LiCaMgSiN₃ (space group C2/m) was studied in HSE06, where its calculated lowest direct bandgap equals 4.63 eV.
Within HSE06, LaY₂Ag₃F₁₂ (space group P3) is found to have a calculated lowest direct bandgap of 4.79 eV and a calculated band gap in the presence of spin-orbit coupling of 4.60 eV.
Within HSE06, EuICl (space group Pmmn) is found to have a calculated lowest direct bandgap of 3.41 eV.
Within HSE06, Li₂HfCl₆ (lithium hafnium chloride) (space group R3̄) is found to have a calculated lowest direct bandgap of 5.63 eV.
LiBaSb (space group P6₃/mmc) was studied in HSE06, where its calculated lowest direct bandgap equals 1.45 eV and its calculated band gap in the presence of spin-orbit coupling equals 1.05 eV.
Within HSE06, CaTh(PO₄)₂ (calcium thorium phosphate) (space group P2₁) is found to have a calculated lowest direct bandgap of 6.49 eV.
CdZnSe2 (space group P-4m2) was studied in HSEsol, where its calculated lowest direct bandgap equals 1.74 eV, its density equals 5.58 g cm⁻³ and its signed distance to the hull of all other phases (positive above) equals 13 meV atom⁻¹. In the lab, CdZnSe2 (alloy, F-43m) shows a band gap of 2.1 eV (experimental value quoted from Adachi's 2009 compilation).
Li₂Mg₂Hg₃Al₂S₉ (space group P1) was studied in HSE06, where its calculated lowest direct bandgap equals 2.96 eV.
CsGaBr₃ (space group Fm3̄m) was studied in HSE06+D3, where its calculated lowest direct bandgap equals 2.25 eV, its calculated band gap in the presence of spin-orbit coupling equals 1.39 eV, its density equals 4.54 g cm⁻³ and its signed distance to the hull of all other phases (positive above) equals 86 meV atom⁻¹.
Sc2Se3 (space group Fddd) was studied in HSE06, where its calculated lowest direct bandgap equals 1.47 eV and its calculated band gap in the presence of spin-orbit coupling equals 1.30 eV. In the lab, it shows a band gap of 2.13 eV.
VSbO₅ (space group P4₁2₁2) was studied in HSE06, where its calculated lowest direct bandgap equals 3.61 eV and its calculated band gap in the presence of spin-orbit coupling equals 3.61 eV.
Within HSE06, GeSi₄C₅ (space group I4̄) is found to have a calculated lowest direct bandgap of 2.92 eV.
Bi2Se3 (space group P-3c1) was studied in HSE06, where its calculated lowest direct bandgap equals 0.91 eV. In the lab, Bi2Se3 (tetradymite, R-3m) shows a band gap of 0.27 eV (298 K).
Tl₂ZnB₂O₅ (space group C2/c) was studied in HSE06, where its calculated lowest direct bandgap equals 4.21 eV.
OsSiS (space group Pmn2₁) was studied in HSE06, where its calculated lowest direct bandgap equals 1.61 eV and its calculated band gap in the presence of spin-orbit coupling equals 0.83 eV.
Within HSE06, K₂Au₂TiTe₄ (space group C222) is found to have a calculated lowest direct bandgap of 1.54 eV.
Cu₄TiS₄ (space group I4̄2m) was studied in HSE06, where its calculated lowest direct bandgap equals 2.79 eV, its density equals 4.48 g cm⁻³ and its signed distance to the hull of all other phases (positive above) equals -63 meV atom⁻¹.
Within HSE06, beta-NaFeO2-type zinc germanium nitride is found to have a calculated lowest direct bandgap of 3.25 eV. When it is measured, the band gap is 3.3 eV (orthorhombic).
Within HSE06, Ca2HfGeO6 (space group P21/c) is found to have a calculated lowest direct bandgap of 6.40 eV, a density of 6.16 g cm⁻³ and a signed distance to the hull of all other phases (positive above) of 55 meV atom⁻¹.
Ba₂Sr₄C₉ (space group C2/m) was studied in HSE06, where its calculated lowest direct bandgap equals 1.43 eV and its calculated band gap in the presence of spin-orbit coupling equals 1.27 eV.
defect chalcopyrite HgAl₂Te₄ was studied in HSE06, where its calculated lowest direct bandgap equals 1.96 eV.
Cs₆AlSb₃ (space group P6₃/mmc) was studied in r2SCANh, where its calculated lowest direct bandgap equals 0.18 eV and its density equals 4.32 g cm⁻³.
Within HSE06, Ga₂Al₄CrV₄SiO₂₄ (space group P1) is found to have a calculated lowest direct bandgap of 2.63 eV.
Cs2SiSb2 (space group Ibam) was studied in r2SCANh, where its calculated lowest direct bandgap equals 1.75 eV, its calculated band gap in the presence of spin-orbit coupling equals 1.37 eV, its density equals 4.11 g cm⁻³ and its signed distance to the hull of all other phases (positive above) equals 30 meV atom⁻¹.
Hf₂N₂Se (space group P3̄m1) was studied in HSE06, where its calculated lowest direct bandgap equals 2.83 eV, its calculated band gap in the presence of spin-orbit coupling equals 1.25 eV, its density equals 10.30 g cm⁻³ and its signed distance to the hull of all other phases (positive above) equals 16 meV atom⁻¹.
Within HSE06, CsCuZnHfS₄ (space group Ama2) is found to have a calculated lowest direct bandgap of 3.34 eV.
Gd₆O(CO₃)₆(OH)₄ (space group P3) was studied in HSE06, where its calculated lowest direct bandgap equals 6.03 eV.
Within HSE06, BaTmCuS₃ (space group P2₁/m) (remark: 4f levels left out) is found to have a calculated lowest direct bandgap of 1.69 eV and a calculated band gap in the presence of spin-orbit coupling of 1.68 eV.
Within HSE06, LaSF (space group P63/mmc) is found to have a calculated lowest direct bandgap of 4.20 eV. When LaSF (tetragonal, PbFCl type, P4/nmm) is measured, the optical gap is 3.0 eV (diffuse reflectance).
Within r2SCAN, BiVO₅ (space group C2/c) is found to have a calculated lowest direct bandgap of 1.31 eV.
Cs₂SnTe₄ (space group P1̄) was studied in HSE06, where its calculated lowest direct bandgap equals 1.48 eV.
CaCdO₂ (space group Fd3̄m) was studied in HSE06, where its calculated lowest direct bandgap equals 4.00 eV and its calculated band gap in the presence of spin-orbit coupling equals 3.47 eV. Experiment gives Cd0.5Ca0.5O (alloy, Fm-3m) an optical gap of 2.83 eV.